HSE06+D3 run on C10H4Cl2N4Se4 [P21/c], on the lattice of C10H4Cl2N4S4 finished: computed direct band gap = 2.158 eV, mh* (harmonic average over directions) = 1.855 mₑ
MS-PBEl run on cubic K2RbAsF6 [Fm-3m] finished: computed direct band gap = 4.613 eV
GW (G0W0 from r²SCAN) run on monoclinic LaAu2GaO4 [C2/m] finished: computed direct band gap = 2.284 eV
r²SCAN0 run on trigonal ordered In0.5Al0.5P0.5As0.5 [P3m1] finished: computed direct band gap = 2.681 eV
WC run on double perovskite Sr2AlTaO6 [Fm-3m], +1% [110] uniaxial strain finished: computed direct band gap = 3.577 eV
HSEsol run on orthorhombic CaMgS2 [Pmmn] finished: computed direct band gap = 2.881 eV
r²SCAN-L run on ZrPt2Se3Te3 [P31m] finished: computed direct band gap = 0.626 eV
HSE06 run on monoclinic LaAlHfO5 [C2/c] finished: computed direct band gap = 5.178 eV, median of the energy distribution of optical transitions = 10.68 eV
HSE06 run on Ga5Al3Sb5As3 [Pm] finished: computed direct band gap = 0.593 eV
HSE12 run on α-N [Pa-3], under an applied pressure of 2 GPa (remark: doubtful: the result may owe much to the strain of another method's geometry) finished: computed direct band gap = 9.844 eV [experiment: N2 (Pa-3): optical gap 8.5 eV (film, 6 K, VUV absorption)]
GW (G0W0 from r²SCAN) run on hexagonal CaNiO3 [P63mc] finished: computed direct band gap = 3.272 eV
MGGAC run on cubic Sc2Ni2O7 [Fd-3m] finished: computed direct band gap = 1.216 eV